Simulation summary

crystal & space group & system & theory & result & measured \\
\hline
scheelite-type strontium tungstate & - & - & r²SCAN & static dielectric constant ε$_0$ 9 & static permittivity = 7.9 (ceramic, microwave frequency) \\
barium yttrium zinc oxide (BaY$_2$ZnO$_5$) & Pnma, no. 62 & - & RPBE & volume 15 A^3/atom & volume = 13.81 Å³/atom (diffraction) \\
rubidium hexafluorozirconate (Rb$_2$ZrF$_6$) & P-3m1, no. 164 & - & B3LYP & volume 19 A^3/atom & volume = 17.60 Å³/atom (diffraction) \\
sodium peroxide (Na$_2$O$_2$) & P-62m, no. 189 & - & r²SCAN & volume 12 A^3/atom & volume = 12.40 Å³/atom (diffraction) \\
zinc aluminate spinel & Fd-3m, no. 227 & - & r2SCANh & volume 9 A^3/atom & volume = 9.46 Å³/atom (diffraction) \\
MnP-type platinum monogermanide & - & - & vdW-DF2 & unit-cell edge length a 6.102 angstrom; cell length b 3.891 angstrom; cell parameter along the c axis 6.477 angstrom & a = 5.732, b = 3.701, c = 6.088 Å (diffraction, on the paper's own axes) \\
potassium niobium sulfide (K$_4$Nb$_2$S$_{11}$) & Pca2$_1$, no. 29 & - & MS2 & volume 27 A^3/atom & volume = 25.87 Å³/atom (293 K, diffraction) \\
orthorhombic GeS2 & Fdd2 & - & PBE+D3 & formation energy from the elements -0.3 eV atom⁻¹ & GeS2 (P21/c): formation enthalpy = -125 kJ/mol (at 298 K, by fluorine bomb calorimetry) \\
tin arsenide (Sn$_4$As$_3$) & R-3m, no. 166 & - & r2SCAN+rVV10 & volume 25 A^3/atom & volume = 24.76 Å³/atom (diffraction) \\
cerium dialuminide (CeAl$_2$) & Fd-3m, no. 227 & - & vdW-DF2 & net magnetization 0.4 μ_B/atom & - \\
Tl$_6$SI$_4$ & P4/mnc, no. 128 & lattice parameters and atomic positions from r2SCAN+rVV10 & r2SCAN0 & theoretical band-gap energy 2.9 eV & band gap = 2.04 eV (direct) \\
rock salt europium(II) telluride & Fm-3m, no. 225 & - & optB86b-vdW & C33 106 GPa; C44 15.5 GPa; C66 15.5 GPa & C44 = 16.3 GPa (77.6 K) \\